DFT results

Calculations on Ge7S2SeTe4 (space group No. 160) with r2SCANh yield a cell volume per atom of 25.4 Å^3/atom.
With DFT (PBEsol), we obtain for CrBiO4 (space group C2/c) (remark: doubtful: it relaxed to a cell whose proportions differ from the given one's by over 8%) a cell volume per atom of 12.5 Å^3/atom.
Calculations on Al3Ta (space group No. 123) with r2SCAN+SOC yield an average electron speed at the Fermi level of 6.368 10⁵ m/s.
With PBEsol+DMFT, we obtain for ordered SrRu2SiAs0.5P0.5 (space group No. 38) a calculated electronic band gap of 0.00 eV.
Measurements on GdKTe2 (R-3m) find a volume of 35.66 Å³/atom (diffraction). With PET-OMat-S (machine-learned potential), we obtain for GdKTe2 (space group No. 166) a cell volume per atom of 37.1 Å^3/atom.
With BEEF-vdW, we obtain for CoO3Sr2 (space group No. 71) a DOS within ~0.2 eV of EF of 0.426 states/eV per atom, a spin polarisation of the electronic states near the Fermi level of -75.15 % and a largest local magnetic moment (spin contribution) of 1.399 μB.
Calculations on NiRhSi4 (space group No. 166) with DFT-LDA yield a cell volume per atom of 13.7 Å^3/atom.
Calculations on Au2AgAl (space group C2/m) (on the lattice of Au2AgZn) with HSE06 hybrid DFT yield a calculated electronic band gap of 0.00 eV.
With M06-SX, we obtain for Ag3NbS2Te2 (space group No. 35) a calculated electronic band gap of 2.02 eV.
Calculations on AlAsCaO (space group No. 186) with SevenNet-0 (machine-learned potential) yield a Hill shear modulus of 30.29 GPa, a Young's modulus (Voigt–Reuss–Hill average) of 76.70 GPa, a C11 of 97.45 GPa, a C12 of 34.75 GPa, a C13 of 32.80 GPa and a C33 of 96.34 GPa.
With LDA (VWN), we obtain for CaTlSeCl (space group R3m) a mh* (harmonic average over directions) of 0.646 m_e.
With PET-MAD-S 1.6 (machine-learned potential), we obtain for BGe2Mo6 (space group No. 162) a cell volume per atom of 16.4 Å^3/atom.
Calculations on AgNi6Sb (space group No. 187) with r2SCAN meta-GGA yield a lowest ω_opt(Γ) (< 0 if imaginary) of 88.90 cm⁻¹.
With r2SCAN meta-GGA, we obtain for B2La2NiPdRh4 (space group No. 139) a cell volume per atom of 15.3 Å^3/atom.
Calculations on CoNiGeSi3 (space group R3m) (+0.8% uniaxial strain along [0001]) with SevenNet-l3i5 (machine-learned potential) yield a strain energy per atom of 0.272 meV per atom and a σ (uniaxial, tension positive) of 0.793 GPa.
With r2SCAN meta-GGA, we obtain for ordered Sr0.75Ca0.25O (space group No. 65) a relative permittivity εr (electronic contribution, averaged over directions) of 3.529 and a direction-averaged n(0) of 1.879.
Calculations on BaSe3 (space group No. 12) with DFT-LDA yield a lowest ω_opt(Γ) (< 0 if imaginary) of -125.5 cm⁻¹.
Calculations on Ca2CdNSb (space group No. 123) with HSE06 hybrid DFT yield a DOS within ~0.2 eV of EF of 0.058 states/eV per atom, a Hill shear modulus of 48.61 GPa, a Young's modulus (Voigt–Reuss–Hill average) of 117.4 GPa, a C11 of 126.3 GPa, a C12 of 23.44 GPa and a C13 of 43.79 GPa.
With DFT-LDA, we obtain for Se8Sn3Zr (space group No. 164) a calculated electronic band gap of 0.31 eV.
Calculations on GaBi (space group P4/nmm) with DFT (PBEsol) yield an incompressibility of 44 GPa.
With DFT (PBEsol), we obtain for Lu2InGe (space group Amm2) a lowest ω_opt(Γ) (< 0 if imaginary) of 59.41 cm⁻¹, an electron-phonon coupling constant λ of 0.341 and an electron mean free path at room temperature of 6.200 nm.
Calculations on AuInS2 (space group Pmn21) with PET-OMAD-S (machine-learned potential) yield a formation energy from the elements of -0.25 eV per atom.
Calculations on RhW3 (space group No. 223) with HSE06 hybrid DFT yield a lowest ω_opt(Γ) (< 0 if imaginary) of 62.20 cm⁻¹.
Calculations on Cd5S3Se2 (space group Immm) with r2SCAN meta-GGA (remark: doubtful: it includes the strain energy of another functional's geometry) yield a formation energy from the elements of -0.69 eV per atom.